DFT results

Within r2SCAN+U, β-LiVO(AsO4) is found to have a volume of 11.3 Å³/atom. Experimentally, it has a volume of 11.39 Å³/atom (diffraction).
Within r2SCAN meta-GGA, triclinic Ga8Ta7VF48 (#1) is found to have a bulk modulus of 8 GPa.
Within r2SCAN+U+rVV10, MgAl2O4 spinel (#227) is found to have a formation energy of -3.33 eV/atom. As measured, MgAl2O4 (Fd-3m) has a formation enthalpy of -2299.1 kJ/mol (298.15 K, oxide melt solution calorimetry).
Within r2SCAN meta-GGA, hexagonal Sr4Nb2O9 (#176) is found to have a volume of 15.7 Å³/atom.
Within r2SCAN+rVV10, SrTeO4 (Pbcn) is found to have a theoretical band gap of 3.18 eV.
Within the study of doping limits (r2SCAN, against HSE06's band edges), beta-NaFeO2-type CdGeN2 is found to have a n-type doping limit below the conduction-band bottom of -1.15 eV, a p-type doping limit above the valence-band top of 1.43 eV and a higher doping limit of 1.43 eV.
monoclinic Ba4MgSn11O16 (#6) was studied in r2SCANh, where its volume equals 19.5 Å³/atom.
the monoclinic Zn16Si16Sb31P (40-1) surface (#5) was studied in r2SCAN meta-GGA (remark: may be polar), where its surface energy equals 0.70 J/m2.
Within r2SCAN meta-GGA, the orthorhombic Sc2CoSn6 (041) surface (#65) (non-spin-polarized) is found to have a surface energy of 0.86 J/m2.
triclinic Zn12Ge5O21(SO3) (#1) was studied in r2SCANh, where its formation energy equals -1.68 eV/atom.
the monoclinic Ga24ZrGe5O48 (101) surface (#10) was studied in r2SCAN meta-GGA, where its ionization energy equals 7.77 eV.
Zn8Al15BO32 (R-3m) was studied in r2SCANh, where its net magnetic moment equals 0.00 μB/atom.
monoclinic PtCu3 (#12) was studied in r2SCAN meta-GGA, where its volume equals 12.6 Å³/atom.
K2NiF4-type Ca2GeO4 was studied in r2SCAN+rVV10, where its volume equals 11.5 Å³/atom. As measured, Ca2GeO4 (Pnma) has a volume of 14.46 Å³/atom (295 K, diffraction).
Within rev-vdW-DF2, monoclinic MgCd2Te3 (#9) is found to have a net magnetic moment of 0.00 μB/atom.
CaGd2Te4 (P2/m) was studied in HSE06 hybrid DFT, where its theoretical band gap equals 1.22 eV.
Within r2SCAN meta-GGA, orthorhombic WNi3 (#59) is found to have a shear modulus of 105 GPa and a Young's modulus of 280 GPa.
Within r2SCAN meta-GGA, orthorhombic Ca7Bi3N2 (#65) is found to have a volume of 25.0 Å³/atom.
Within r2SCAN meta-GGA, monoclinic Dy2CoSi2 (#12) is found to have a density of 7.80 g/cm³, an energy above competing phases of 24 meV/atom and a states at Fermi level of 0.53 per eV per atom.
hexagonal ZrPtAl (#189) was studied in r2SCAN meta-GGA, where its density equals 9.79 g/cm³, its energy above competing phases equals -74 meV/atom, its cohesive energy equals 6.12 eV/atom and its states at Fermi level equals 0.65 per eV per atom.
Within r2SCAN+rVV10, the tetragonal CaB4 (221) surface (#127) is found to have a surface energy of 2.12 J/m2.
Within r2SCAN+rVV10, trigonal ScTaC (#164) is found to have a largest atomic moment of 0.09 μB, a magnetisation of 0.00 T, a size of the spin polarisation at Fermi level of 0.00 % and a lead of parallel spins over the best other order of -24 meV per magnetic atom.
Within r2SCAN meta-GGA, orthorhombic PmBi2 (#62) (remark: 4f levels left out) is found to have a theoretical band gap of 0.00 eV.
the trigonal NdCu3S3 (11-21) surface (#162) was studied in r2SCAN meta-GGA, where its surface energy equals 0.43 J/m2.